First-principles data

| formula | space group | case | method | remark | result | experimental value |
|---|---|---|---|---|---|---|
| GaSb | - | - | PBE | - | mean atomic volume 30 Å^3/atom | - |
| orthorhombic SrPbAsBr | Pmm2 | - | PBE+D3(BJ) | doubtful | average electronic part of the relative permittivity 6.160; n_∞ (orientational average) 2.482 | - |
| SnSeTe | - | ultrathin sheet, lattice fixed to that of MoSeTe | PBEsol | - | average nearest-neighbour interatomic distance 2.966 angstrom; vertical distance between the top and bottom atoms 5.005 angstrom; mean distance between the tin site and the 6 closest atoms 3.068 angstrom | - |
| orthorhombic BaCu₃O₄ | Cmmm | biaxially strained by +3% in the (001) plane, cell otherwise fixed | LDA | - | average nearest-neighbour interatomic distance 2.038 angstrom; distance from oxygen to the closest atom in its first coordination shell 1.915 angstrom; distance from O to its farthest first-shell neighbor 1.990 angstrom | - |
| monoclinic CsLuS₂O₈ | C2/m | biaxially strained by +1% in the (100) plane | MACE-MPA-0+D3(BJ) (machine-learned potential) | - | mean atomic volume 18 Å^3/atom | - |
| TaCoAl2 | P4/mmm | - | PET-OMat-S (machine-learned potential) | - | mean atomic volume 14 Å^3/atom | - |
| cubic Ba₂TiSnO₆ | Fm-3m | - | PBE | - | lattice parameter a 8.198 angstrom; ρ 6.477 g/cm3; average nearest-neighbour interatomic distance 2.187 angstrom; distance from titanium to the closest atom in its first coordination shell 1.996 angstrom; distance from Ti to its farthest first-shell neighbor 1.996 angstrom | - |
| trigonal TaNbP₂ | P3m1 | - | r2SCAN | - | formation energy -0.6 eV/atom | - |
| monoclinic Sc₃InN₄ | C2/m | biaxially strained by -3% in the (001) plane, cell otherwise fixed | LDA | - | electron band mass 0.43 m_0 | - |
| ZrO2 | Pca21 | - | HSE06@PBE | - | calculated minimum direct band gap 6.069 eV | ZrO2 (monoclinic, P21/c): smallest direct gap 5.3 eV (electron energy loss spectroscopy) |
| monoclinic Ti₄Nb₄C₅ | Cm | biaxially strained by +1.2% in the (001) plane | PBEsol | - | mean atomic volume 13 Å^3/atom | - |
| monoclinic Sc₃Ga₂Al₃N₈ | Cm | - | r2SCAN | - | hole eff. mass (directional harmonic avg.) 0.483 m_0 | - |
| trigonal W₂SSeTe₂ | P3m1 | - | HSE06@PBE | - | calculated minimum direct band gap 1.497 eV | - |
| InAl2NP2 | I-4m2 | - | PET-OMat-S (machine-learned potential) | - | formation energy -0.5 eV/atom | - |
| Sr2ScNiO5 | Ima2 | - | PBE+U | - | formation energy -2.8 eV/atom | - |
| cubic Ti₃InC | Pm-3m | lattice fixed to that of Sc₃InC | AM05 | - | electronic DOS in a window of about ±0.2 eV centered on the Fermi energy 0.882 states/eV per atom | - |
| rhombohedral ZnGeTi₂O₆ | R3 | biaxially strained by -3% in the (0001) plane, cell otherwise fixed | PBE | doubtful | electron band mass 1.70 m_0 | - |
| InS | - | ultrathin sheet, uniaxially strained in-plane by -0.75%, normal to a shortest lattice vector | TPSS | - | VBM depth below vacuum 6.5 eV | - |
| tetragonal SrPbHf₂O₆ | P4/mmm | - | SCAN | - | calculated minimum direct band gap 3.619 eV | - |
| cubic SrPbTiSnS₆ | F-43m | - | vdW-DF-cx | doubtful: it includes the strain energy of another functional's geometry | formation energy -1.0 eV/atom | - |
| trigonal CsAu₃Se₂ | P-3m1 | lattice fixed to that of RbAu₃Se₂ | PBE | - | Hill shear modulus 4.74 GPa; aggregate Young's modulus Y (VRH) 12.52 GPa; second-order elastic constant C11 22.08 GPa; second-order elastic constant C12 9.77 GPa; second-order elastic constant C13 9.73 GPa | - |
| monoclinic AuAg₂Cu₂In₇ | P2 | - | WC | - | electronic DOS in a window of about ±0.4 eV centered on the Fermi energy 0.360 states/eV per atom | - |
| monoclinic ScTaPb₂Ge₂ | C2 | - | PBE | - | mean atomic volume 21 Å^3/atom | - |
| hexagonal GaP | P6₃mc | lattice fixed to that of GaAs | PET-OMat-S+D3(BJ) (machine-learned potential) | without LO-TO splitting | highest phonon wavenumber at q = 0 (without LO–TO splitting) 311 cm^-1 | unstrained GaP (F-43m): highest zone-centre phonon 364.2 cm⁻¹ (far-infrared ellipsometry) |
| rhombohedral CdMnTi₂O₆ | R3 | biaxially strained by -0.75% in the (0001) plane | MACE-MPA-0 (machine-learned potential) | - | mean atomic volume 12 Å^3/atom | - |
| CSi2 | Imma | at 3 GPa | rSCAN | - | electronic DOS in a window of about ±0.2 eV centered on the Fermi energy 0.257 states/eV per atom | - |
| rhombohedral K₃NaMnCl₆ | R-3c | non-spin-polarized | LDA | - | energy difference ΔE with respect to the ferromagnetically initialised state 1633 meV per Mn atom | - |
| CuO | - | ultrathin sheet | LDA | doubtful: a missing or small moment may come from starting with too little spin, or none | electronic DOS in a window of about ±0.2 eV centered on the Fermi energy 0.456 states/eV per atom | - |
| tetragonal Mg₂SO | P4/mmm | - | TASK | - | calculated band-gap energy 5.5 eV | - |
| rhombohedral PdNi | R-3m | - | WC | - | electronic DOS in a window of about ±0.2 eV centered on the Fermi energy 1.515 states/eV per atom; average electron speed at the Fermi level 3.014 10⁵ m/s; spin polarization P close to the Fermi level -75.78 %; maximum atom-resolved spin moment 0.816 Bohr magnetons | - |
| orthorhombic YScAlN₃ | Imm2 | - | PBE | - | mean atomic volume 12 Å^3/atom | - |
| cubic KAgSnF₆ | F-43m | - | r2SCAN | - | formation energy -2.5 eV/atom | - |